Pd3Co (P63/mmc); SCAN; computed band gap 0.00 eV
epsilon-iron monosilicide; DFT-PBEsol (remark: doubtful: the gap is so narrow that the bands may be crossed or inverted); computed direct band gap 0.166 eV; vs observed: smallest direct gap = 0.08 eV (single crystal, 4.2 K, infrared reflectivity and THz spectroscopy)
Bi2S3, sheet; DFT (LDA); VBM depth below vacuum 6.50 eV
TiZr2GeO8 (Cm); DFT-r2SCAN; lattice constant a 12.52 Å; lattice constant b 3.852 Å; c lattice constant 6.855 Å; density 4.519 g/cm^3; average nearest-neighbor distance 1.889 Å; β (conventional cell) 106.6 deg
Nb2SrBaO6 (P4/mmm); MACE-MPA-0 (machine-learned potential); lowest ω_opt(Γ) (< 0 if imaginary) 46.96 1/cm
SnSi3C4 (P-43m), -1.2% uniaxial strain along [111]; DFT (LDA); V/N 11.2 Å3/atom
rock-salt NaF (Fm-3m), +2% biaxial strain in the (001) plane; MACE-MPA-0 (machine-learned potential); elastic strain energy 2.706 meV atom⁻¹; direction-averaged in-plane stress σ_ip (positive for tension) 1.563 GPa
fluorite-type gold dialuminide, at 20 GPa; MACE-MPA-0 (machine-learned potential); V/N 16.3 Å3/atom; vs observed: AuAl2 (Fm-3m) at ambient pressure: volume = 18.00 Å³/atom (diffraction)
NiPtCoMn (Pmmm); DFT (LDA); net magnetic moment μ 1.19 Bohr magnetons per atom
α-dipotassium ditelluride; HSE06@PBE; computed band gap 0.94 eV
rock-salt hafnium(III) nitride (Fm-3m), +3% biaxial strain in the (001) plane; DFT-r2SCAN (remark: doubtful); elastic strain energy 38.52 meV atom⁻¹
thortveitite-type cadmium pyrovanadate; DFT-PBE; lattice constant a 7.154 Å; lattice constant b 9.174 Å; c lattice constant 5.053 Å; density 4.524 g/cm^3; average nearest-neighbor distance 1.816 Å; β (conventional cell) 103.8 deg; vs observed: a = 7.088, b = 9.091, c = 4.963 Å (on the paper's own axes)
AgLi3H8N4 (I-4); revPBE (remark: doubtful); hole effective mass (harmonic mean over directions) 2.597 mₑ
β-Ni2ThP2, +1.5% biaxial strain in the (100) plane; DFT-r2SCAN; c lattice constant 9.091 Å; density 8.911 g/cm^3; average nearest-neighbor distance 2.445 Å; distance from phosphorus to the closest atom in its first coordination shell 2.269 Å; distance from P to its farthest first-shell neighbor 2.386 Å; lattice strain Δd/d_0 of the (100) planes -1.487 %; vs observed: unstrained Ni2ThP2 (P4/nmm): a = 4.085, c = 9.08 Å (Guinier X-ray powder diffraction)
Cu2AgSb (F-43m), at 6 GPa; DFT-PBEsol (remark: without LO-TO splitting); top zone-centre optical mode 149 1/cm
AlHf6C7 (R-3m); SevenNet-0 (machine-learned potential) (remark: without LO-TO splitting); top zone-centre optical mode 737 1/cm